{"compound": "NiSi", "space_group": "Pmmn", "method": "PBE", "remark": "doubtful", "a-axis lattice constant [angstrom]": 3.054, "cell parameter along the b axis [angstrom]": 3.248, "lab value": "a = 3.027 Å (powder XRD, on the paper's own axes)"}
{"compound": "WP", "space_group": "P-6m2", "system": "at 2.5 GPa", "method": "PBEsol", "a-axis lattice constant [angstrom]": 3.201, "unit-cell edge length c [angstrom]": 3.190, "calculated density [g/cm3]": 12.60, "average nearest-neighbour interatomic distance [angstrom]": 2.441, "shortest interatomic distance involving W [angstrom]": 2.441, "lab value": "WP (MnP-type, Pnma) at ambient pressure: density = 12.3 g/cm³"}
{"compound": "NiIn4", "space_group": "Ccce", "system": "+2% (001) biaxial strain", "method": "PBE", "a-axis lattice constant [angstrom]": 6.387, "cell parameter along the b axis [angstrom]": 12.44, "unit-cell edge length c [angstrom]": 6.182, "calculated density [g/cm3]": 7.003, "average nearest-neighbour interatomic distance [angstrom]": 2.727, "shortest bond length from In to its first coordination sphere [angstrom]": 2.727}
{"compound": "InScAl2O6", "space_group": "P21/c", "system": "+1% (001) biaxial strain", "method": "PBE", "a-axis lattice constant [angstrom]": 8.596, "cell parameter along the b axis [angstrom]": 5.188, "unit-cell edge length c [angstrom]": 5.132, "calculated density [g/cm3]": 4.503, "average nearest-neighbour interatomic distance [angstrom]": 1.853, "shortest bond length from O to its first coordination sphere [angstrom]": 1.783}